transition-state theory on r²SCAN+rVV10 gives the reaction GeH2* → Ge* + H2(g) (elimination from an adsorbed fragment; the group's H leaves with one of its own H atoms) bridging neighbouring atoms of two dimers in one row (Si and Si) on otherwise hydrogen-terminated Si(001) 2x1 surface (lateral cell area of 2.36 nm²) (remark: not checked against measurements) a log10 of the rate constant of crossing the barrier in s⁻¹ (400 °C) of 2.0, a log10 of the rate constant of crossing the barrier in s⁻¹ (600 °C) of 4.7, a log10 of the rate constant of crossing the barrier in s⁻¹ (800 °C) of 6.5 and a log10 of the rate constant of crossing the barrier in s⁻¹ (1000 °C) of 7.6.
scalar-relativistic PBE0 gives an isolated pair of neutral Si and Y atoms (lowest electronic state found, relative to the separate atoms) (remark: not checked against measurements) an interaction energy (0.2 Å apart) of 10169.7 eV, an interaction energy (0.25 Å apart) of 6259.2 eV, an interaction energy (0.3 Å apart) of 4075.6 eV, an interaction energy (0.35 Å apart) of 2800.6 eV, an interaction energy (0.4 Å apart) of 2015.3 eV and an interaction energy (0.45 Å apart) of 1490.0 eV.
rev-vdW-DF2 predicts that MoBr3 (P63/mcm) (remark: has imaginary modes; open d shells are described poorly without a U) has a volume of 28.9 Å³ per atom. In the lab, MoBr3 (Pmmn) shows a volume of 28.70 Å³/atom (298 K, diffraction).
LAK + Boltzmann transport with a constant relaxation time predicts that Pd$_{5}$TlP (P4/mmm) (geometry optimized at the r²SCAN level) (remark: the same calculation in r2SCAN missed its lab check on Hall coefficients for a constant mean free path; the mean Hall coefficient's sign depends on the scattering that is assumed) has an ordinary weak-field Hall coefficient at 295 K (negative if electron-like) (field along a) of 0.896 ×10⁻¹⁰ m³/C, an ordinary weak-field Hall coefficient at 295 K (negative if electron-like) (field along c) of 4.05 ×10⁻¹⁰ m³/C and an ordinary weak-field Hall coefficient at 295 K (negative if electron-like) (averaged over directions) of 1.95 ×10⁻¹⁰ m³/C.
r²SCAN ΔSCF gives the ($\mathrm{C_{O}}$–$\mathrm{Mg_{Zr}}$) defect complex in monoclinic ZrO$_{2}$ (charge +2, on the O site with 3 Zr at 2.05 to 2.16 Å, atom: C with 2 O at 1.31 to 1.34 Å, 1 Mg at 2.35 Å and 2 Zr at 2.43 to 2.65 Å, part of the defect) (remark: such values missed their lab check) an initial-state part of the C 1s shift (relative to interstitial C at charge +4) of -3.21 eV.
r²SCAN+rVV10//rev-vdW-DF2 gives the reaction Ru(cyclo[C(CHCH3)CHCHCHCH])(dmpd)* → Ru(dmpd)* + cyclo[C(CHCH3)CHCHCHCH]* on Ru(0001) (dmpd: 2,4-dimethylpentadienyl) (remark: the same calculation in rev-vdW-DF2 missed its lab check; the barrier may be far too high, as the path may not begin at the reactant's lowest pose) an activation barrier from the adsorbed reactant of 0.87 eV.
dielectric-dependent range-separated hybrid r²SCAN predicts that free-standing 2H-WSe$_{2}$ monolayer containing Re_W beside V_Se (remark: such values missed their lab check) has a transition level above valence band (+1/0) of 0.70 eV, a transition level below conduction band (+1/0) of 1.88 eV, a transition level relative to the vacuum level (+1/0) of -5.07 eV, a transition level above valence band (0/-1) of 1.84 eV, a transition level below conduction band (0/-1) of 0.73 eV and a transition level relative to the vacuum level (0/-1) of -3.92 eV.
ωB97M-V//ωB97X-D3(BJ) gives gaseous CoI (name: cobalt monoiodide) (remark: not checked against measurements; includes a large, rough spin-orbit shift; a ground state's spin is unsure; probably a little low, as the bonds to iodine come out too short) an anion vertical detachment energy of 1.47 eV.
B3LYP-D4/C-PCM predicts that the first intermediate (IM1) of the aqueous SiH(OH)$_{2}$-GeH$_{3}$ + HF reaction (Si–Ge cleavage, SiGe cluster model) (3 further explicit waters, etchant at 1 mol/L, associative path; at this point: adduct) has a Si-Ge distance (bond to the leaving group) of 2.404 Å, a Si-F distance (new bond) of 1.777 Å and an angle between the new bond and the bond to the leaving group of 87 degrees.
r²SCAN on r²SCAN+rVV10 geometries gives the adsorbed product of the step O-Zr(C5H5)(NMe2)2* → O-ZrH(C5H5)(NMe2)* + MeN=CH2 (earlier: ZrCp(NMe2)3 binds at O-H and loses NMe2 as HNMe2) on α-cristobalite SiO2(101) with 4.9 single silanols per nm² (coverage 0.61 per nm²) (remark: the product may have lower forms) a shift of the vacuum level by the adsorbate (relative to the adsorbate-free surface) of -0.68 eV.
HSE06 on r²SCAN geometries predicts that a Ga atom (neighbours O at 1.81, 1.88, 1.88 and 1.91 Å; nearest metal Ga at 3.08 Å; 4.9 Å from the defect) at an O vacancy (charge +1; the missing O was bonded to 3 Ga; nearest metals Ga at 1.7 Å, Ga at 1.9 Å, Ga at 2.6 Å, Zn at 3.4 Å and Ga at 3.4 Å) in amorphous phase of In-Ga-Zn-O with 1:4:1 cation stoichiometry (remark: a learned potential made the glass; this form is never the stable one in HSE06) has a net s spin on the atom (in its PAW sphere) of 0.001 electrons, a net p spin on the atom (in its PAW sphere) of 0.001 electrons and a net d spin on the atom (in its PAW sphere) of 0.001 electrons.
r²SCAN+rVV10 predicts that the reaction O-H* + HfCl4 → O-HfCl3* + HCl (first ligand exchange) on OH/H-terminated Ge(100)-(2×1), one of each per dimer, with all OH groups on the same side of the dimer row (lateral cell area of 1.28 nm²) (remark: this method missed its lab check on barriers) has an activation barrier (from the adsorbed state) of 0.87 eV, a transition-state energy (relative to the separated reactants) of -0.79 eV, a reverse barrier (from the adsorbed products) of 0.06 eV and an overall barrier (largest rise from any state to a later one, desorption included) of 0.96 eV.
DD-PBE0 + transition-state theory with r²SCAN prefactors predicts that H interstitial in an amorphous Ga-Zn mixed oxide (Ga:Zn = 1:5 by moles of metal) (model 3 (150 atoms/cell)) (remark: a learned potential made the glass; the activation energy is too high, to judge by measurements) has an activation energy of the defect's diffusivity (charge +1, 100 to 400 °C) of 1.01 eV and a log10 of the diffusivity's Arrhenius prefactor in cm²/s (charge +1, 100 to 400 °C) of -1.4.
ωB97M-V//ωB97X-D3(BJ) gives vapor-phase CH$_{3}$OH addition to MoOCl$_{3}$ producing Mo(CH$_{3}$O)(OH)Cl$_{3}$ a Eckart tunneling factor at the highest transition state (100 °C) of 13, a Eckart tunneling factor at the highest transition state (200 °C) of 4.1, a Eckart tunneling factor at the highest transition state (300 °C) of 2.5 and a Eckart tunneling factor at the highest transition state (400 °C) of 1.9.
BEEF-vdW on rescaled rev-vdW-DF2 geometries gives ferromagnetic Ni(111) with one Ni atom at a depth of 2.0 Å replaced by Ru (remark: the same calculation in rev-vdW-DF2 missed its lab check on pure metals) a substitution energy (Ru taken from solid Ru, Ni returned to ferromagnetic solid Ni) of 0.44 eV and a segregation energy (from the like site 4.0 Å deep, negative if this site is favored) of -0.02 eV.
rev-vdW-DF2 predicts that the fragmentation of adsorbed SiH$_{3}$SiH$_{2}$SiH$_{2}$ into SiH$_{2}$SiH$_{2}$ and SiH$_{3}$ adspecies on Si-terminated Mo$_{3}$Si(110) (remark: this method missed its lab check; an adsorbate has partly split) has an activation barrier from the adsorbed reactant of 0.21 eV.